DFT results

formula	space group	case	functional	calculated band gap [eV]	measured
AlInGa4P4As2	Cm	+2% biaxial strain in the (100) plane, other dimensions held	DFT-PBEsol	0.84	-
La$_{3}$AlGe	Pm-3m	-	DFT-PBEsol	0.00	-
Na$_{2}$Bi$_{2}$SO$_{3}$	Imm2	pressure: 4 GPa	HSEsol	2.04	-
ZrW$_{2}$MoN$_{4}$	P3m1	uniaxial strain ∥ [11-20]: +1%	DFT (r2SCAN)	0.00	-
RuNiSi$_{2}$	P2$_{1}$	uniaxial strain ∥ [001]: -3%	DFT-PBEsol	0.00	-
Fe5CoPtNi	P4/mmm	+1.6% uniaxial strain along [010], other dimensions held	DFT-PBE	0.00	-
GaAlN2	P3m1	-0.8% biaxial strain in the (11-20) plane	GW (G0W0@PBE)	3.97	-
In$_{4}$GaBP$_{6}$	Cm	-	DFT (LDA)	0.42	-
HfZr$_{3}$S$_{7}$Se	P3m1	pressure: 4.5 GPa	HSE06@PBE	0.95	-
wurtzite zinc(II) sulfide	P6$_{3}$mc	initialized in the wurtzite phase	DFT-PBE	2.03	band gap 3.91 eV (2H, 2 K, gap at Gamma)
LiSbS3	R3c	-	vdW-DF-cx	0.51	-
ZrGe$_{2}$SiO$_{8}$	Cmm2	-	DFT (LDA)	2.43	-
In3AlSb2P2	Amm2	on the lattice of In3AlAs2P2	r2SCANh	1.04	-
TiCoIrAl	Pmmm	-	DFT-PBEsol	0.00	-
InHgAsS3	Cc	+1.5% biaxial strain in the (001) plane	DFT-PBE	0.89	-
stishovite (silicon dioxide)	-	-	HSEsol	7.17	optical gap 8.75 eV (single crystal, 290 K, optical absorption threshold)